{"formula": "dolomite (CaMg(CO3)2)", "xc": "HSE", "remark": "of the electrons alone, at long wavelengths", "refractive index": 1.60, "birefringence": 0.163, "measured": "refractive index 1.62 (dolomite, at 589 nm, mean of principal indices), size of the birefringence 0.179 (dolomite, at 589 nm, uniaxial negative)"}
{"formula": "thenardite (Na2SO4)", "sg": "Fddd, orthorhombic", "xc": "r²SCAN", "remark": "of the electrons alone, at long wavelengths", "refractive index": 1.48, "birefringence": 0.0147, "measured": "refractive index 1.5 (thenardite, at 589 nm), size of the birefringence 0.013 (thenardite)"}
{"formula": "Mg3(BO3)2", "sg": "Pnnm, orthorhombic", "xc": "BLYP", "remark": "of the electrons alone, at long wavelengths", "refractive index": 1.68, "birefringence": 0.0289, "measured": "refractive index 1.673 (kotoite, at 589 nm, greatest principal value)"}
{"formula": "B1 LiBr", "xc": "RPBE", "remark": "of the electrons alone, at long wavelengths", "refractive index": 1.80, "birefringence": 0.000, "measured": "refractive index 1.784 (at 589.3 nm)"}
{"formula": "lithiophilite (LiMnPO4)", "xc": "LDA", "remark": "of the electrons alone, at long wavelengths", "refractive index": 1.90, "birefringence": 0.0860, "measured": "refractive index 1.663 (at 589 nm, least principal value), size of the birefringence 0.014 (lithiophilite, at 589 nm, approximate maximum birefringence)"}
{"formula": "rock-salt RbI", "xc": "PBE0", "remark": "of the electrons alone, at long wavelengths", "refractive index": 1.61, "birefringence": 0.000, "measured": "refractive index 1.68 (at 580 nm)"}
{"formula": "chalcopyrite ZnSiAs2", "sg": "I-42d", "xc": "revPBE", "remark": "of the electrons alone, at long wavelengths", "refractive index": 3.62, "birefringence": 0.0565, "measured": "refractive index 3.19 (chalcopyrite, at 10600 nm)"}
{"formula": "BaEr2ZnO5", "sg": "Pnma, orthorhombic", "xc": "B3LYP", "remark": "of the electrons alone, at long wavelengths", "refractive index": 1.98, "birefringence": 0.0155}
{"formula": "orthorhombic LiCuVO4", "xc": "HSEsol", "remark": "of the electrons alone, at long wavelengths", "refractive index": 2.06, "birefringence": 0.214}
{"formula": "MnWO4", "sg": "P2/c, monoclinic", "xc": "revPBE", "remark": "of the electrons alone, at long wavelengths", "refractive index": 2.59, "birefringence": 0.320, "measured": "refractive index 2.22 (huebnerite, at 589 nm), size of the birefringence 0.13 (hübnerite, single crystal, at 589 nm)"}
{"formula": "NaCl-type KBr", "xc": "BLYP", "remark": "of the electrons alone, at long wavelengths", "refractive index": 1.56, "birefringence": 0.000, "measured": "refractive index 1.5 (at 2500 nm)"}
{"formula": "InBr", "sg": "Cmcm, orthorhombic", "xc": "HSE06+D3", "remark": "of the electrons alone, at long wavelengths", "refractive index": 2.70, "birefringence": 0.350}
{"formula": "chalcostibite CuSbS2", "xc": "revPBE+D3", "remark": "of the electrons alone, at long wavelengths", "refractive index": 3.87, "birefringence": 0.174}
{"formula": "columbite-type CaNb2O6", "xc": "GGA-PBE", "remark": "of the electrons alone, at long wavelengths", "refractive index": 2.15, "birefringence": 0.150, "measured": "refractive index 2.08 (fersmite, at 589 nm, middle principal value, natural mineral, about 6 wt% rare-earth oxides and 2 wt% TiO2)"}
{"formula": "GdScO3", "sg": "Pnma", "xc": "revPBE+D3", "remark": "of the electrons alone, at long wavelengths", "refractive index": 2.23, "birefringence": 0.0605, "measured": "GdScO3 (Pnma): refractive index 2.17 (film, ellipsometry at 400 nm)"}
{"formula": "ZB GaAs", "case": "geometry optimized with r2SCAN", "xc": "HSE", "remark": "on the structure from r²SCAN, of the electrons alone, at long wavelengths", "refractive index": 3.29, "birefringence": 0.000, "measured": "refractive index 3.6 (at 1-2 THz)"}
{"formula": "tetragonal spinel LiZnNbO4", "sg": "P4322", "xc": "BLYP", "remark": "of the electrons alone, at long wavelengths", "refractive index": 2.11, "birefringence": 0.0660}
{"formula": "BIBO (BiB3O6)", "xc": "BLYP", "remark": "it relaxed far from the starting structure; of the electrons alone, at long wavelengths", "refractive index": 1.81, "birefringence": 0.185, "measured": "refractive index 1.784 (single crystal, at 1064 nm, middle principal value, 298 K)"}
{"formula": "inverse spinel CuFe2O4", "sg": "Imma, orthorhombic", "case": "r2SCAN+U relaxed structure", "xc": "PBEsol+U", "remark": "on the structure from r²SCAN+U, of the electrons alone, at long wavelengths", "refractive index": 2.74, "birefringence": 0.256}
{"formula": "Sr2AlNbO6", "sg": "Fm-3m, cubic", "xc": "r²SCAN", "remark": "of the electrons alone, at long wavelengths", "refractive index": 2.06, "birefringence": 0.000}
{"formula": "orthorhombic LaGaO3", "sg": "Pnma", "xc": "r²SCAN", "remark": "of the electrons alone, at long wavelengths", "refractive index": 2.15, "birefringence": 0.0355}
{"formula": "beta-Ga2O3", "sg": "C2/m, monoclinic", "xc": "r2SCANh", "remark": "of the electrons alone, at long wavelengths", "refractive index": 1.90, "birefringence": 0.0342, "measured": "refractive index 1.95 (β, at 800 nm, approximate, anisotropy very small)"}
{"formula": "ZrSiO4", "sg": "I4_1/amd, tetragonal", "xc": "GGA-PBE", "remark": "of the electrons alone, at long wavelengths", "refractive index": 2.04, "birefringence": 0.0602, "measured": "refractive index 1.925 (zircon, at 589 nm), size of the birefringence 0.055 (zircon, single crystal, visible)"}
{"formula": "LiFePO4", "sg": "Pnma, orthorhombic", "xc": "PBE+U", "remark": "of the electrons alone, at long wavelengths", "refractive index": 1.77, "birefringence": 0.0264, "measured": "refractive index 1.7 (triphylite, at 589 nm, middle principal value), size of the birefringence 0.008 (triphylite)"}